## trigonal Ga2B2N3Sb in P3m1
HSE results
theoretical E_gap: 0.0 eV

## rhombohedral Mg2InN (magnesium indium nitride) in R-3m
HSE results
elastic Debye temperature θD: 365.3 K

## monoclinic ordered In0.5Al0.5Se in Cm
LDA results
remark: doubtful: it includes the strain energy of another functional's geometry
ΔHf: -0.6 eV per atom

## orthorhombic LaCoIrAsP in C222
GGA-PBEsol results
V/N: 17 Å3/atom

## trigonal molybdenum hexafluoride (MoF6) in P-31m, at 0.5 GPa
HSE06+D3 results
theoretical smallest valence-to-conduction band gap at the same k-point: 6.078 eV

## cubic ZrRuMnAl intermetallic in F-43m, under uniaxial strain of +1.6% in the [001] direction
GGA-PBEsol results
density of states within about 0.2 eV of the Fermi energy: 1.095 states/eV per atom
avg. Fermi velocity vF: 1.672 10⁵ m/s
spin polarization ratio near the Fermi energy: -90.15 %
maximum local spin moment: 1.976 Bohr magnetons
magnetocrystalline anisotropy per atom (positive favours an easy axis over an easy plane): 0.038 meV per atom
magnetocrystalline anisotropy energy density (positive for an easy axis): 0.407 MJ/m³

## SrCaNI in P-6m2, P3m1 order with 0% unlike pairs
HSE results
E − E(P63mc ordering): 0.795 meV per atom

## Bi2RuFeO6 in P4/mmm, at 20 GPa
r²SCAN results
V/N: 11 Å3/atom

## orthorhombic MoPtGa intermetallic in Cmmm
HISS+SOC results
density of states within about 0.2 eV of the Fermi energy: 0.377 states/eV per atom

## cubic IrNi intermetallic in Pm-3m
LDA results
density of states within about 0.2 eV of the Fermi energy: 1.146 states/eV per atom
avg. Fermi velocity vF: 4.106 10⁵ m/s

## monoclinic C3Si7 in Cm, (001) in-plane biaxial strain of +2.4%, no out-of-plane cell relaxation
GFN1-xTB (tight binding) results
strain energy: 16.41 meV per atom
mean in-plane normal stress in the tension-positive convention: 7.059 GPa

## YBa2Ag3O6 in P4/mmm, at 16 GPa
r²SCAN-L results
density of states within about 0.4 eV of the Fermi energy: 0.100 states/eV per atom

## trigonal Co2AlSi2 (cobalt aluminum silicide) in P-3m1, -1% isotropic strain within the (0001) plane
WC results
density of states within about 0.2 eV of the Fermi energy: 0.281 states/eV per atom

## orthorhombic C2H3P in Cmc21, keeping the C2H3As lattice
r²SCAN+D3(BJ) results
conduction-band effective mass: 1.47 mₑ

## monoclinic Ag2CuGa2 intermetallic in C2/m
GGA-PBEsol results
V/N: 15 Å3/atom

## cubic ordered Mg0.5Zn0.5Sc2Se4 in F-43m
B3LYP results
theoretical smallest valence-to-conduction band gap at the same k-point: 1.855 eV

## tetragonal K3CrO8 (potassium chromium oxide) in I-42m
AM05 results
V/N: 15 Å3/atom
experiment: volume = 14.14 Å³/atom (173 K, diffraction)

## monoclinic Te2SeSO8 in Cm, under uniaxial strain of -0.8% in the [100] direction
HSE results
V/N: 15 Å3/atom

## Hg2Al2SeTe3 in C2
SG4 results
remark: doubtful: it relaxed to a cell whose proportions differ from the given one's by over 8%
ΔHf: -0.2 eV per atom

## tetragonal CuAl8 intermetallic in I4/mmm, keeping the NbAl8 lattice
HISS results
theoretical E_gap: 0.0 eV

## MgPt4Zn3 in I4/mmm
r²SCAN results
a-axis lattice constant: 4.066 Å
cell length c: 14.00 Å
ρ: 14.36 g/cm^3
mean nearest-neighbor separation: 2.668 Å

## Al2Ga2N2PAs in Amm2, Amm2 order with 67% unlike pairs
GGA-PBEsol results
E − E(Cm ordering): -2.555 meV per atom

## Ta5V2 in R-3m
r²SCAN results
density of states within about 0.2 eV of the Fermi energy: 1.440 states/eV per atom

## antipolar orthorhombic zirconia, under +1.5% shear between [010] and [001]
GGA-PBEsol results
directionally averaged hole effective mass (harmonic mean): 1.954 mₑ
strain energy: 0.980 meV per atom
shear stress τ: 1.881 GPa

## MnCo3Fe2Ni2 in P-4m2
GGA-PBEsol results
remark: not the ground state; doubtful
cell length c: 7.027 Å

## cubic ordered Si0.5Sn0.5 in F-43m, -0.75% isotropic strain within the (111) plane
r²SCAN results
minimum optical phonon frequency ω_min at the Γ point (imaginary modes negative): 351.3 cm^-1

## tetragonal Ba4CuO5 (barium copper oxide) in I4/m
r²SCAN results
theoretical E_gap: 0.8 eV

## KAlSiO4 in I-4, -1.5% biaxial strain in the (001) plane
mBJ results
energy at which optical absorption first reaches 10 per micrometre: 9.536 eV
R at 589 nm: 2.958 %
589 nm refractive index: 1.415
imaginary refractive index (589 nm): 0.000
193 nm refractive index: 1.490
imaginary refractive index (193 nm): 0.000
experiment: unstrained KAlSiO4 (kalsilite, P63): refractive index = 1.54 (at 589 nm, anisotropic crystal)

## trigonal BaOsGeO6 in P312, under +2.4% shear between [1-100] and [11-20]
HSE results
theoretical E_gap: 1.5 eV

## tetragonal Y2MnNi4P3 (yttrium manganese nickel phosphide) in P-4m2
MS1 results
density of states within about 0.2 eV of the Fermi energy: 0.551 states/eV per atom
spin polarization ratio near the Fermi energy: -1.70 %
maximum local spin moment: 3.470 Bohr magnetons

## GeNiSi in Pnma
PET-OMat-S (machine-learned potential) results
arithmetic mean of the Voigt and Reuss shear moduli: 45.76 GPa
E_Hill: 121.7 GPa
Poisson's ratio (Voigt–Reuss–Hill average): 0.330
polycrystalline longitudinal elastic wave velocity vl: 5.409 km s⁻¹
isotropic aggregate VS: 2.727 km s⁻¹
elastic Debye temperature θD: 374.7 K

## cubic Ni2SiS4 in Fd-3m
r²SCAN results
ρ: 4.125 g/cm^3
mean nearest-neighbor separation: 2.231 Å
a-axis lattice constant: 9.589 Å
mean first-shell distance at the S site: 2.191 Å